Calculated properties

wurtzite ZnTe (space group P6$_3$mc, #186), (0001) plane strained biaxially by -1.2% | PBEsol | volume: 27.5 Å³/atom [experimental value: unstrained ZnTe (P63mc): volume = 27.59 Å³/atom (diffraction)]
ZnAl$_2$O$_4$ spinel | PBEsol+D3 | volume: 9.4 Å³/atom [experimental value: volume = 9.46 Å³/atom (diffraction)]
CaMg$_2$Bi$_2$ (space group P$\bar{3}$m1, #164), pressure: 2 GPa | PBEsol | B$_0$: 46 GPa [experimental value: CaMg2Bi2 (P-3m1) at ambient pressure: bulk modulus = 36 GPa (resonant ultrasound spectroscopy)]
rocksalt CaSe (space group Fm$\bar{3}$m, #225), (001) plane strained biaxially by -1.2% | PBEsol | longitudinal sound velocity v$_l$ (polycrystalline): 5.137 km s⁻¹ | polycrystalline shear wave velocity: 3.022 km s⁻¹ | θ$_D$ from the mean sound velocity: 342.6 K